{"formula": "Ti₃VMo₄Pd₄", "sg": "I4mm", "xc": "PBEsol", "atomic volume [Å³/atom]": 14.9}
{"formula": "La₂Zn₂AlIn", "sg": "Cm", "xc": "r2SCAN+D3(BJ)", "atomic volume [Å³/atom]": 23.8}
{"formula": "HfSnS₂Te₂", "sg": "P2/m", "xc": "r2SCAN+D3(BJ)", "atomic volume [Å³/atom]": 27.5}
{"formula": "In₃PAs₂", "sg": "P-3m1", "xc": "MACE-MPA-0 (machine-learned potential)", "atomic volume [Å³/atom]": 22.6}
{"formula": "Pd₂PtGe₂", "sg": "Cmc2₁", "xc": "PET-MAD-S 1.6 (machine-learned potential)", "atomic volume [Å³/atom]": 15.9}
{"formula": "AgInSe2", "sg": "R3m", "xc": "r2SCAN+D3(BJ)", "atomic volume [Å³/atom]": 27.8, "experimental value": "AgInSe2 (I-42d): volume 27.27 Å³/atom (diffraction)"}
{"formula": "YNiAl3", "sg": "Pnma", "xc": "MACE-MPA-0 (machine-learned potential)", "atomic volume [Å³/atom]": 17.6}
{"formula": "Mg5In4Al", "sg": "P4/mmm", "xc": "r²SCAN", "atomic volume [Å³/atom]": 22.0}